compound; symmetry; method; highest magnetic moment on any atom [Bohr magnetons]; experimental value
trivanadium pentoxide; Cmc2₁; r²SCAN+U; 1.43; V3O5 (P2/c): ordered moment = 0.67 μB (for V, 1.5 K, neutron powder diffraction)